DFT results

Q: What does PET-OMat-S (machine-learned potential) give for BiLuAl<sub>2</sub>O<sub>6</sub> (#121) (at 4 GPa)?
A: The volume is 10 Å³ per atom.

Q: What does DFT (r2SCAN) give for Ag<sub>3</sub>In<sub>3</sub>Bi<sub>2</sub> (#25) (at 4 GPa)?
A: The volume is 23 Å³ per atom.

Task: estimate the PBE+D3 result for Zn3GeO4 (Cm) (at 6 GPa).
Answer: volume 12 Å³ per atom

Task: estimate the SevenNet-l3i5 (machine-learned potential) result for Cr<sub>2</sub>PI (#31) (+2% uniaxial strain along [001]).
Answer: volume 19 Å³ per atom

Task: estimate the SevenNet-l3i5 (machine-learned potential) result for GeO2 (Fm-3m).
Answer: volume 10 Å³ per atom
When GeO2 (P42/mnm) is measured, the volume is 9.20 Å³/atom (diffraction).

Task: estimate the DFT-PBEsol result for TiRhAl<sub>2</sub> (#26).
Answer: volume 15 Å³ per atom

Task: estimate the DFT-PBE result for Hf<sub>3</sub>GeO<sub>8</sub> (#25).
Answer: volume 11 Å³ per atom

Task: estimate the rev-vdW-DF2 result for Pb<sub>3</sub>HgVP<sub>4</sub> (#215) (at 8 GPa).
Answer: volume 24 Å³ per atom

Q: What does DFT (LDA) give for Ge<sub>4</sub>STe<sub>3</sub> (#6)?
A: The volume is 24 Å³ per atom.

Task: estimate the PET-OMAD-S (machine-learned potential) result for MoRe (#65).
Answer: volume 15 Å³ per atom

Q: What does DFT-PBE give for AuPb<sub>2</sub>Ga<sub>2</sub> (#41)?
A: The volume is 25 Å³ per atom.

Task: estimate the DFT-PBEsol result for spinel ZnIn<sub>2</sub>O<sub>4</sub>.
Answer: volume 13 Å³ per atom

Q: What does MACE-MPA-0 (machine-learned potential) give for Li<sub>2</sub>NbBiO<sub>6</sub> (#146) (+1.5% biaxial strain in the (0001) plane)?
A: The volume is 13 Å³ per atom.

Task: estimate the DFT-PBEsol result for Sr<sub>2</sub>HfTiO<sub>6</sub> (#225) (-1% biaxial strain in the (001) plane).
Answer: volume 13 Å³ per atom

Task: estimate the PET-OMAD-S+D3(BJ) (machine-learned potential) result for CdZnSe<sub>2</sub> (#156).
Answer: volume 24 Å³ per atom

Task: estimate the PET-OMAD-S (machine-learned potential) result for Ba<sub>2</sub>TiZrO<sub>6</sub> (#123) (at 1.5 GPa).
Answer: volume 14 Å³ per atom

Task: estimate the SevenNet-0+D3(BJ) (machine-learned potential) result for GaAlN<sub>2</sub> (#31) (-0.8% biaxial strain in the (001) plane).
Answer: volume 11 Å³ per atom

Q: What does RPBE give for NiCu<sub>2</sub>Al (#216)?
A: The volume is 12 Å³ per atom.

Q: What does rev-vdW-DF2 give for HfNbTi<sub>2</sub>O<sub>8</sub> (#47)?
A: The volume is 11 Å³ per atom.

Task: estimate the PBE+U result for RbMnGaF<sub>6</sub> (#74).
Answer: volume 17 Å³ per atom

Task: estimate the SevenNet-0 (machine-learned potential) result for WMoNbO<sub>9</sub> (#99).
Answer: volume 15 Å³ per atom

Q: What does PET-MAD-S 1.6 (machine-learned potential) give for In<sub>2</sub>CS (#166)?
A: The volume is 17 Å³ per atom.

Q: What does MACE-MPA-0 (machine-learned potential) give for Mn<sub>3</sub>GaN (#221) (+1.5% biaxial strain in the (001) plane)?
A: The volume is 11 Å³ per atom.
When unstrained Mn3GaN (Pm-3m) is measured, the volume is 11.85 Å³/atom (diffraction).

Task: estimate the DFT (r2SCAN) result for RhPtAl<sub>2</sub> (#123) (-1.5% biaxial strain in the (001) plane).
Answer: volume 14 Å³ per atom